Crystal & Symmetry & System & observed & Theory & Remark & top zone-centre optical mode [1/cm] \\
\hline
GaAlBN$_3$ & No. 44 & - & - & HSE06 & without LO-TO splitting & 998 \\
intermetallic AgAuSn$_8$ & No. 21 & (100) plane strained biaxially by -2% & - & r2SCAN & without LO-TO splitting & 141 \\
InGa2Al3Sb6 & P3m1 & at 2 GPa & - & r2SCAN & without LO-TO splitting & 341 \\
scheelite calcium tungstate & - & strained +3.38% in shear between [110] and [001] & unstrained CaWO4 (scheelite, I41/a): highest zone-centre phonon = 912 cm⁻¹ (quoted from earlier observation) & HSE06 & without LO-TO splitting & 949 \\
Y$_2$SeS & No. 160 & - & - & HSE06 & without LO-TO splitting & 321 \\
TiSi$_3$C$_4$ & No. 156 & - & - & PBEsol & without LO-TO splitting & 853 \\
intermetallic Hf$_3$W$_2$ & No. 166 & lattice fixed to that of Ta$_3$W$_2$ & - & PBEsol & without LO-TO splitting & 188 \\
Ba$_2$CdO$_6$W & I4/m & under 6 GPa pressure & Ba2CdO6W (Fm-3m) at ambient pressure: highest zone-centre phonon = 845 cm⁻¹ (powder, Raman) & HSE06 & without LO-TO splitting & 882 \\
rubidium tin cadmium telluride (Rb$_2$SnCd$_2$Te$_4$) & No. 12 & lattice fixed to that of Rb$_2$SnZn$_2$Te$_4$ & - & PBEsol & without LO-TO splitting & 167 \\
HgZn3Se2Te2 & Pm & - & - & PBEsol & without LO-TO splitting & 213 \\
intermetallic MnGa & No. 198 & - & - & PBEsol & without LO-TO splitting & 298 \\
intermetallic HfMnRuRh & No. 216 & - & - & HSE06 & without LO-TO splitting & 220 \\
silver magnesium gallium oxide (AgMg$_2$GaO$_4$) & No. 121 & - & - & SOGGA & without LO-TO splitting & 631 \\
strontium cadmium nitride (SrCd$_2$N$_2$) & No. 164 & - & - & SevenNet-0 (machine-learned potential) & without LO-TO splitting & 369 \\
intermetallic ScCd$_2$ & No. 191 & - & - & BEEF-vdW & without LO-TO splitting & 155 \\
TiNbPtAl5 & Pmm2 & - & - & PET-OMat-S (machine-learned potential) & without LO-TO splitting & 364 \\
tantalum iridium boride (TaIr$_2$B$_4$) & No. 71 & lattice fixed to that of TaCo$_2$B$_4$ & - & r2SCAN & without LO-TO splitting & 965 \\
Mg3TlN & Pm-3m & - & - & PBEsol & without LO-TO splitting & 430 \\
sodium gold oxide (Na$_3$AuO) & No. 221 & (001) plane strained biaxially by +2% & - & PBEsol & without LO-TO splitting & 394 \\
Hg$_2$Zn$_2$Se$_3$Te & No. 8 & - & - & Stillinger-Weber (force field) & without LO-TO splitting & 305 \\
TaNbSi$_2$C$_4$ & No. 156 & (10$\bar{1}$0) plane strained biaxially by -1.5% & - & r2SCAN & without LO-TO splitting & 765 \\
Ba2PdH4 & I4/mmm & - & - & MACE-MPA-0 (machine-learned potential) & without LO-TO splitting & 1774 \\
intermetallic SrAgIn & No. 44 & (001) plane strained biaxially by -2.25% & - & r2SCAN & without LO-TO splitting & 142 \\
ruthenium tungsten nitride (RuW$_2$N$_3$) & No. 8 & - & - & PBEsol & without LO-TO splitting & 720 \\